Calculated properties

| Compound | Space group | Case | Functional | Remark | Result | expt. |
|---|---|---|---|---|---|---|
| CsMgBe3F9 | P-6c2 | - | r2SCAN | - | ΔHf -3.6 eV/atom | - |
| Ba2Ni3Ir5 | R-3m | - | r2SCAN | the magnetic order is undecided | net spin moment 0.0 μB/atom | - |
| BaAg2Ge2 | I4/mmm | - | r2SCAN | - | cell volume per atom 23 A^3/atom | volume 22.42 Å³/atom (diffraction) |
| Bi2FeMoO7 | Cc | (010) face | r²SCAN+rVV10 | - | specific surface energy 0.9 J/m² | - |
| FeGa2Ru3O12 | Cmm2 | - | HSE06 | - | maximum on-site magnetic moment 1.88 μB; volume magnetization μ0M 0.00 T | - |
| Ba2NiGe2P5 | P1 | - | r2SCAN | - | density 4.47 g/cm³; energy relative to the most stable decomposition products 79 meV per atom; cohesion energy 3.99 eV/atom; total DOS at the Fermi energy 0.26 per eV per atom | - |
| CuAu5Se3 | C2/m | - | r²SCAN+rVV10 | - | cell volume per atom 21 A^3/atom | - |
| CaScCCl | P63mc | - | diffusion Monte Carlo on cohesion (with LDA's fixed nodes) | - | E_coh (DMC) 4.77 eV/atom | - |
| BaRh2Ge2As4 | P-1 | - | r2SCAN | - | cell volume per atom 21 A^3/atom | - |
| NiPd | P4/nmm | - | r2SCAN | - | net spin moment 0.5 μB/atom | - |
| ScZn4Ge2 | Pnma | - | r2SCAN | - | net spin moment 0.0 μB/atom | - |
| Y2MnBBi | Cmmm | - | r²SCAN+rVV10 | - | ΔHf -0.6 eV/atom | - |